Calculated properties

Calculations on Pb_Al in corundum (aluminium oxide) (+1 charge state, 1 × 10²⁰ defects per cm³, excluding phonon scattering by free carriers) with PBEsol (partly with r2SCAN force constants) + T-matrix and Boltzmann transport (remark: the same calculation in r2SCAN missed its lab check on dopants that give free carriers; the defect's scattering is probably a little low) yield a mean defect scattering rate of 2 THz phonons of 9.1 ns⁻¹, a mean defect scattering rate of 3 THz phonons of 400 ns⁻¹, a mean defect scattering rate of 4 THz phonons of 290 ns⁻¹, a mean defect scattering rate of 6 THz phonons of 86 ns⁻¹, a mean defect scattering rate of 8 THz phonons of 110 ns⁻¹ and a mean defect scattering rate of 12 THz phonons of 140 ns⁻¹. With transition-state theory on ωB97M-V//r2SCAN+rVV10, we obtain for the reaction C3H7Cl2Si* + H2O → C3H8Cl2OSi + H* at a full inhibitor layer of trichloro(propyl)silane (bound by Si(nPr)Cl3 + H* → SiC3H7Cl2* + HCl; 2.5 per nm²) on amorphous HfO2 film surface with an areal OH density of 6.7/nm² (in-plane cell area 1.19 nm², pressure of the gas 10 Pa) (remark: r2SCAN+rVV10 missed its lab check on layers' densities and losses; a higher saddle may lie on the way; a lower path may exist; one patch of a glass that a learned potential made; other bonds change too; the loss may only thin the layer; with estimated vibrations) a log₁₀ of the net reaction rate per surface site (s⁻¹) at 150 °C, side reactions ignored of -10.8, a log₁₀ of the net reaction rate per surface site (s⁻¹) at 250 °C, side reactions ignored of -8.7, a log₁₀ of the net reaction rate per surface site (s⁻¹) at 350 °C, side reactions ignored of -7.3 and a log₁₀ of the net reaction rate per surface site (s⁻¹) at 450 °C, side reactions ignored of -6.2. Calculations on an O atom (bonded to 2 In and 1 Ga; 2.63 Å from the defect) at an O vacancy (charge 0; the missing O was bonded to 1 In and 2 Ga; nearest metals Ga at 1.6 Å, In at 2.2 Å, Ga at 3.1 Å, Ga at 3.7 Å and In at 3.8 Å) in amorphous indium-gallium oxide (1:1 In:Ga) with HSE06 on r2SCAN geometries (remark: such values missed their lab check; a learned potential made the glass; the sign means little, as η is near 1) yield a ¹⁷O NMR quadrupolar coupling parameter C_Q of 4.81 MHz. With transition-state theory on r2SCAN+rVV10, we obtain for RuO4 adsorbed on a full inhibitor layer of methanethiol (bound by MeSH → CH3S* + ½ H2; 6.3 per nm²) on bare Ru(0001) (1.57 nm² cell) (remark: not checked against measurements; the adsorbed precursor is ionized, so this holds only at about one per cell; with estimated vibrations) an activation energy of non-dissociative desorption at 250 °C (Arrhenius) of 1.59 eV, a log10 of the attempt frequency for molecular desorption in s⁻¹ at 250 °C of 15.4, a log10 of the rate coefficient for molecular desorption in s⁻¹ at 150 °C of -3.6, a log10 of the rate coefficient for molecular desorption in s⁻¹ at 250 °C of 0.1 and a log10 of the rate coefficient for molecular desorption in s⁻¹ at 350 °C of 2.5. Calculations on molybdenum monoboride (No. 141) with r2SCAN+rVV10//rev-vdW-DF2 (remark: not checked against measurements) yield an enthalpy of formation of -0.5 eV atom⁻¹. Experiment gives it a formation enthalpy of -103.9 kJ/mol (powder, 298 K). Calculations on gaseous Si(OMe)(OEt) (name: ethoxo(methoxo)silicon) with r2SCAN-D4//ωB97X-D3(BJ) (remark: not checked against measurements; more diffuse functions might bind the anion more; the ion is at best metastable) yield an adiabatic electron affinity EA_ad of -0.02 eV and an anion vertical detachment energy of 0.31 eV. Calculations on monoclinic Hf0.5Zr0.5O2, space group P21/c, with La on 3.12% and Ta on 3.12% of cation sites (fully relaxed, single Hf15Zr15LaTaO64 SQS) with DFT-PBEsol yield an εr^S (static, mean) of 20.1, a lowest principal static dielectric constant at constant strain of 16.4, an intermediate principal static dielectric constant (strain-clamped) of 20.9 and a maximum principal static dielectric constant, strain-clamped of 23.1. Calculations on an ordered monolayer of the phosphonic acid C12H27O3P (R-PO(OH)2 → RPO3* + H2, R = dodecyl) on (111) face of bare copper (surface density 3.64 molecules per nm², 1 in each cell) with rev-vdW-DF2 yield a total number of gauche linkages in the tails of 0 per cell, an average number of bonds anchoring the adsorbate to the surface of 5 per molecule and a mean d(O_mol–Cu_surf) of 2.09 angstrom. With PBE0-D3(BJ)//ωB97X-D3(BJ), we obtain for Nb⁻ production from gas-phase NbBr by electron attachment with Br atom loss (remark: not checked against measurements; includes a large, rough spin-orbit shift; an atom's spin-orbit lowering may be too small) a thermochemical threshold at 0 K of 3.37 eV. With r2SCAN+rVV10//rev-vdW-DF2, we obtain for the reaction Ti(N(CH3)2)(NH2)(Cp)* → Ti(N(CH3)2)(Cp)* + NH2* on N/Ti-terminated TiN(100) (remark: the same calculation in rev-vdW-DF2 missed its lab check) an intrinsic activation energy of the surface step, from the adsorbed reactant of 1.28 eV. With r2SCAN+rVV10, we obtain for tetragonal (P4mm) KNbO3(001) sandwiched between SrO-terminated SrNbO3(001) electrodes under short-circuit conditions (17 cation planes thick, ending in NbO2, cubic perovskite SrNbO3 strained to fit the film, abrupt single-domain model, planes counted from the interface that the polarization points away from) (remark: not checked against measurements) an average cation charge from Bader analysis in cation layer 13 of 2.80 e, an average cation charge from Bader analysis in cation layer 14 of 0.83 e, an average cation charge from Bader analysis in cation layer 15 of 2.78 e, an average cation charge from Bader analysis in cation layer 16 of 0.83 e and an average cation charge from Bader analysis in cation layer 17 of 2.72 e. With rev-vdW-DF2, we obtain for the formation of NH2* and H* from NH3* on the Rh(111) slab with Cp preadsorbed at a surface density of 1.9 nm⁻² (slab cell with a surface area of 1.57 nm²) (remark: this method missed its lab check on clean surfaces' barriers; the clean surface's cell may differ in width) a transition-state energy relative to that on the clean surface, both referenced to the gas phase of 0.15 eV. Calculations on an Al atom (bonded to 4 O at 1.67 to 1.83 Å; 1.6 Å into the amorphous Al2O3 from the interface) in a stack of Si(001) with an overlayer of Al2O3 with HSE06 ΔSCF (remark: atoms' shifts narrowly missed their lab check; one small model of the interface; the frozen core made Al's shifts 12% off in test molecules) yield an Al 2p core-electron binding energy shift (ΔCEBE), with the a-Al2O3 interior average set to zero of -0.85 eV. With transition-state theory on ωB97M-V//r2SCAN+rVV10, we obtain for the reaction N-H* + Mo(NtBu)2(NMe2)2 → N-Mo(NtBu)2(NMe2)* + HNMe2 (Mo(NtBu)2(NMe2)2 = bis(tert-butylimido)bis(dimethylamido)molybdenum) at a full inhibitor layer of acetylacetone (enol) (bound by Hacac + NH2* → C5H7O2* + NH3; 3.4 per nm²) on amorphous Si3N4, surface groups: 4.3 NH2/nm² + 4.3 NH/nm² (in-plane cell area 1.16 nm², pressure of the gas 10 Pa) (remark: not checked against measurements; crowded by its periodic images; from a constrained structure, not a true saddle; its edge-sharing tetrahedra may be unusually reactive; one patch of a glass that a learned potential made; the slab has a lower form; with estimated vibrations) a log k (base 10, k in s⁻¹) for the surface reaction from the adsorbed state at 250 °C of -58.5. Calculations on the dipolar dissociation (DD) channel e⁻ + Ru(O)H → O⁻ + [RuH]⁺ + e⁻ (gas phase) with r2SCAN-D4//ωB97X-D3(BJ) (remark: not checked against measurements; a ground state's spin is unsure) yield a thermochemical threshold at 0 K of 12.19 eV. With ωB97M-V/SMD//B3LYP-D4 with no outer waters and a literature proton hydration energy, we obtain for the aqueous half-reaction [Cu(C2H7NO)2(H2O)2]²⁺ + e⁻ ⇌ [Cu(C2H7NO)2]⁺ + 2 H2O (ligand, in any protonation state: ethanolamine) (remark: this method missed its lab check; the method's mean absolute error on like measurements is 0.49 V) an E°_red (vs. SHE) of 0.50 V. Calculations on chlorotrimethylsilane adsorbed on bare W(110) (1.13 nm² cell) with r2SCAN+rVV10 yield an energy of molecular adsorption, with negative values meaning bound of -0.80 eV. Calculations on Mo_i in ordered In0.75Al0.25As (No. 215) (alloy with an ordered atomic arrangement) with r2SCAN+rVV10 (remark: the spin is unsure; a lower state may be missing) yield a no. of unpaired e⁻ (charge +3) of 3, a no. of unpaired e⁻ (charge +2) of 2, a Mo local moment for q = +3 (PAW sphere) of 2.40 μB and a Mo local moment for q = +2 (PAW sphere) of 1.58 μB. With r2SCAN+rVV10 with HSE06 band edges, we obtain for Ru on W's site in 2H-WS2 (P63/mmc) (remark: a lower state may be missing) a lowest stable charge state q of -1 e. With DD-RSH-CAM, we obtain for N_O in YAG (yttrium aluminum garnet) (No. 230) (remark: a further charge may be stable; the carriers may be the host's own; a charge may not be stable; this method missed its lab check) a most positive stable charge of 5 e. Calculations on the etch step (*Si)GeHCl2 + H2O(g) → *SiH + GeHCl2(OH)(g) (H2O breaking the last Ge-Si back bond) on Si(111), with one H on each top Si atom (1.15 nm² cell) with HSE06-D3(BJ)//r2SCAN+rVV10 (remark: not checked against measurements) yield an adsorption energy ΔE_ads of the unreacted species (more negative = more strongly bound) of -0.24 eV, a reaction energy from separated reactants to separated products of 0.57 eV, an energy change on forming the adsorbed products from the separated reactants of 0.23 eV and an E_des of the gaseous product of 0.34 eV. Calculations on D022 niobium trialuminide (DFT-r2SCAN optimised crystal structure) with DFT-HSE06 yield a (ρ₀λ)_a, constant mean free path of 96.8 ×10⁻¹⁶ Ω m², a product of bulk resistivity and electron mean free path for current along c, with constant mean free path of 92.1 ×10⁻¹⁶ Ω m² and a ρ0λ from the directionally averaged conductivity in the constant-mean-free-path approximation of 95.2 ×10⁻¹⁶ Ω m². With r2SCAN-D4//ωB97M-V, we obtain for the gas-phase reaction SeHCl → Se + HCl (remark: not checked against measurements; the products need a change of spin) a ΔH^‡(298 K), single step of 193.4 kJ mol⁻¹. Calculations on MoH2Cp2 adsorbed on Mo(110) precovered with 1.1 (Cp) per nm² (slab cell with a surface area of 1.75 nm²) with rev-vdW-DF2 (remark: this method missed its lab check on clean surfaces; it may split as it lands) yield an adsorption energy (negative values indicate binding) of -4.31 eV.